delafossite AgAlO2 [R-3m] by HSE06 => atomic volume 11 Å^3/atom [measured: AgAlO2 (P63/mmc): volume = 11.09 Å³/atom (diffraction)]
TaWZr2C4 [R-3m] by LDA => near-Fermi-level density of states (DOS, window half-width ≈ 0.2 eV) 0.304 states/eV per atom
SiO2 [P6322] by HSE06 => calculated minimum direct band gap 7.349 eV [measured: SiO2 (P42/mnm): optical gap = 8.75 eV (single crystal, 290 K, optical absorption threshold)]
SbAs5S3Se6 [Cm], under uniaxial strain of +1.5% in the [100] direction by GLLB-SC => calculated VBM–CBM gap 1.0 eV
LaTaN2O [Fmmm], under uniaxial strain of -1.5% in the [100] direction by HSE06 (remark: doubtful) => harmonic mean of the directional hole effective masses 0.321 m₀
La4AsS7 [P-4m2] by SevenNet-0 (machine-learned potential) => atomic volume 23 Å^3/atom
PtMoO4 [P2/c] by PBEsol+DMFT => largest lasting magnetic moment of any d shell in the paramagnetic regime 0.275 μ_B, largest unscreened (instantaneous) d-shell local moment 1.655 μ_B, m*/m_band 1.203
Ru4IrRh3Co6 [Pm] by r²SCAN => atomic volume 13 Å^3/atom
MnRuFeAl [F-43m] by GGA-PBEsol (remark: not the ground state) => second-order elastic constant C12 160.1 GPa, second-order elastic constant C44 163.4 GPa, maximum spin magnetic moment on a single atom 2.370 μ_B, Poisson's ratio (Hill) 0.255, isotropic aggregate VP 6.899 km/s, vt (polycrystal) 3.955 km/s
SrAgSb [P-6m2] by HSE06 (remark: doubtful: it includes the strain energy of another functional's geometry) => ΔEf -0.8 eV per atom
VPt3 [P63/mmc] by r²SCAN => mass density 17.93 g/cm3, mean nearest-neighbour (NN) spacing 2.716 Å, a-axis length 5.505 Å, c 4.489 Å, d_min(Pt–any atom) 2.709 Å
NbRu2Co [Pmm2] by GGA-PBEsol => atomic volume 13 Å^3/atom
Li3Zn [Fm-3m] by TM => atomic volume 15 Å^3/atom
K4Ca4AsP3 [P-1] by PBE0 (remark: doubtful: it includes the strain energy of another functional's geometry) => total energy with respect to the I4mm-ordered phase -0.194 meV atom⁻¹
LaHAt2 [R3m] by rev-vdW-DF2 => shear modulus (VRH average) 13.95 GPa, Young's modulus (Voigt–Reuss–Hill average) 34.78 GPa, second-order elastic constant C11 65.56 GPa, second-order elastic constant C12 15.66 GPa, second-order elastic constant C13 7.57 GPa
C6H4BrNO [P21] by LDA (remark: doubtful: it relaxed to a cell whose proportions differ from the given one's by over 8%) => electron band mass 0.96 m₀
Lu2ScAlO6 [C2/m] by r²SCAN => a-axis length 9.271 Å, lattice parameter b 5.364 Å, c 5.309 Å, mass density 7.774 g/cm3, mean nearest-neighbour (NN) spacing 1.973 Å, cell angle beta (conventional cell) 123.1 deg
BaClI [C2/m] by rev-vdW-DF2 => average distance from the Ba site to its 6 nearest neighbors 3.297 Å
PbLa2O4 [Fd-3m] by HSE06 => mass density 6.637 g/cm3, mean nearest-neighbour (NN) spacing 2.444 Å, a-axis length 10.32 Å, average distance from the Pb site to its 4 nearest neighbors 2.502 Å
D022-ordered CrNi3 by GGA-PBEsol => atomic volume 11 Å^3/atom
YbOCl [R-3m], under uniaxial strain of -3% in the [11-20] direction by r2SCAN+D3(BJ) (remark: 4f levels left out) => harmonic mean of the directional hole effective masses 1.782 m₀, energy relative to the unstrained structure 7.060 meV atom⁻¹, tension-positive uniaxial stress -4.126 GPa
MgCdCu2O4 [Cmmm] by r²SCAN => near-Fermi-level density of states (DOS, window half-width ≈ 0.2 eV) 0.392 states/eV per atom
TaN [P-62m], +1.2% shear deformation between [1-100] and [11-20] by GGA-PBEsol => near-Fermi-level density of states (DOS, window half-width ≈ 0.2 eV) 0.099 states/eV per atom, energy relative to the unstrained structure 0.834 meV atom⁻¹, stress in shear 1.981 GPa
N [C2/m], at 0.5 GPa by r2SCAN+D3(BJ) => electron band mass 1.78 m₀
MnRh2Ge4 [P4/mmm] by SevenNet-l3i5 (machine-learned potential) => shear modulus (VRH average) 13.93 GPa, Young's modulus (Voigt–Reuss–Hill average) 39.75 GPa, second-order elastic constant C11 127.9 GPa, second-order elastic constant C12 71.39 GPa, second-order elastic constant C13 82.63 GPa, second-order elastic constant C33 97.33 GPa
Sr2MgI6 [C2/m] by rev-vdW-DF2 => ΔEf -1.8 eV per atom
In4AsSb3 [Fmm2] by WC => calculated VBM–CBM gap 0.0 eV
CdZn2Se2Te [P3m1] by SCAN (remark: doubtful: it includes the strain energy of another functional's geometry) => ΔEf -0.6 eV per atom
Os4Pt5 [I4/mmm] by HSE06 => atomic volume 15 Å^3/atom
Si3N [Cmmm], under 4.5 GPa by rev-vdW-DF2 => atomic volume 22 Å^3/atom
NbW [P4/mmm] by LDA => near-Fermi-level density of states (DOS, window half-width ≈ 0.4 eV) 0.700 states/eV per atom
Hf3Ta2CrN6 [P3m1] by SOGGA => net magnetization 0.2 μB per atom